1. LaAlGe in I41md: r2SCAN volume 23.6 Å3/atom [expt.: volume = 23.23 Å³/atom (diffraction)]
2. tetragonal manganese bromide in I-42d, tetragonal: r2SCAN+U+rVV10 magnetic moment 0.00 μB per atom
3. monoclinic Ga2SnBr8 in C2/m, monoclinic: optB86b-vdW formation energy from the elements -0.78 eV atom⁻¹
4. hexagonal Re7CoN2 in P-6m2, hexagonal: r2SCAN volume 12.5 Å3/atom
5. Li2TiSiO5 in P1: r2SCAN formation energy from the elements -2.90 eV atom⁻¹
6. hexagonal SnTa2MoS6 in P6_322, hexagonal: r2SCAN+rVV10 S release energy relative to solid S 1.30 eV per S atom, first-stage gravimetric sulfur release capacity 2.1 %
7. Tl4V2O7 in P-3m1: HSE06 calculated VBM–CBM gap 3.26 eV
8. orthorhombic Cs2AgAuO2 in Imm2, orthorhombic: r2SCAN volume 27.1 Å3/atom